Compound, Space group, System, experimental value, Method, Volume [Å³ per atom]
Cd2STe, Pmmn, -, -, PET-MAD-S 1.6 (machine-learned potential), 24
YTaO4, I-4m2, -, YTaO4 (P2/c): volume 12.21 Å³/atom (diffraction), GGA-PBE, 15
Nb2CGa MAX phase, P63/mmc, -, -, MACE-MPA-0 (machine-learned potential), 15
Sc2GeSiO7, Cm, -, -, SevenNet-0 (machine-learned potential), 12
Al4P2AsSb, Pmm2, -1% [010] uniaxial strain, -, r²SCAN, 23
HfSnSe4, P-3m1, "biaxial ε∥ = -0.8%, (0001) plane", -, MACE-MPA-0+D3(BJ) (machine-learned potential), 25
ScTlMo2O8, P-3m1, -1.2% [0001] uniaxial strain, -, PET-OMat-S (machine-learned potential), 19
GaAl3O6, R3, -, -, MACE-MPA-0 (machine-learned potential), 9
W2GeSi3, I4_1md, +1% [001] uniaxial strain, -, LDA, 14
CdSnF6, R-3, -, volume 15.06 Å³/atom (diffraction), GGA-PBE, 17
skippenite (Bi2Se2Te), R-3m, +0.8% [11-20] uniaxial strain, unstrained Bi2Se2Te (R-3m): volume 29.43 Å³/atom (diffraction), PET-MAD-S 1.6+D3(BJ) (machine-learned potential), 31
C15 ZrZn2, Fd-3m, at a pressure of 4 GPa, ZrZn2 (Fd-3m) at ambient pressure: volume 16.86 Å³/atom (diffraction), r²SCAN, 16
SnGe, C2/m, -, -, GGA-PBEsol, 23
ZnTe, -, at a pressure of 2 GPa, ZnTe (F-43m) at ambient pressure: volume 28.08 Å³/atom (diffraction), Stillinger-Weber (force field), 27
Mg2GeSiN4, P2_1, "biaxial ε∥ = +0.5%, (010) plane", -, GGA-PBEsol, 11
MgCu2, I4/mmm, +1.5% [100] uniaxial strain, unstrained MgCu2 (Fd-3m): volume 14.42 Å³/atom (diffraction), PBE+D3(BJ), 13
CdZnTe2, P-4m2, -0.5% [100] uniaxial strain, -, GGA-PBE, 33
Sn4Si4C5Ge3, Pm, "biaxial ε∥ = -1.5%, (100) plane", -, PET-OMat-S (machine-learned potential), 17
CoNi2Si6, I4/mmm, at a pressure of 1.5 GPa, -, CHGNet 0.3.0 (machine-learned potential), 13
In7Sn, P-6m2, -, -, TPSS, 27
ω-Ti, -, -, Ti (P63/mmc): volume 17.64 Å³/atom (diffraction), LDA, 16
Sr2ZrTiO6, Fm-3m, "biaxial ε∥ = +1%, (111) plane", -, r²SCAN, 13
La2Zr2O7, Fd-3m, +0.5% uniaxial strain along [111], unstrained La2Zr2O7 (Fd-3m): volume 14.26 Å³/atom (diffraction), GGA-PBEsol, 14
YIn2N3, Immm, -, -, GGA-PBE, 14